Calculated properties

Sr2CuAl [R3m], on the lattice of Sr2PtAl by r²SCAN+rVV10 -> N(E) within ~0.2 eV of E_F 0.928 states/eV per atom, average electron speed at the Fermi level 3.325 10⁵ m/s
MgZn4Te5 [R-3m] by GGA-PBEsol -> V/N 23 A^3/atom
KMg4Sb3 [R-3m], +2% biaxial strain in the (0001) plane by GGA-PBEsol -> V/N 31 A^3/atom
SnS [Pnma], +1.2% uniaxial strain along [001] by RS-DDH -> theoretical minimum direct band gap 0.964 eV; vs lab value: unstrained SnS (alpha-SnS, orthorhombic Pnma): smallest direct gap = 1.3 eV (single crystal, 300 K, spectroscopic ellipsometry)
Al4N3P [P3m1], at 3 GPa by r²SCAN+SOC -> N(E) within ~0.2 eV of E_F 0.035 states/eV per atom
KInSe [Cmcm] by r²SCAN -> V/N 32 A^3/atom
InGa3P2Sb2 [Pm], -4.5% uniaxial strain along [100] by r²SCAN+SOC -> V/N 25 A^3/atom
Li3TaO4 [I-42m] by DSH -> theoretical band gap E_g 9.0 eV; vs lab value: Li3TaO4 (alloy, Fm-3m): band gap = 4.65 eV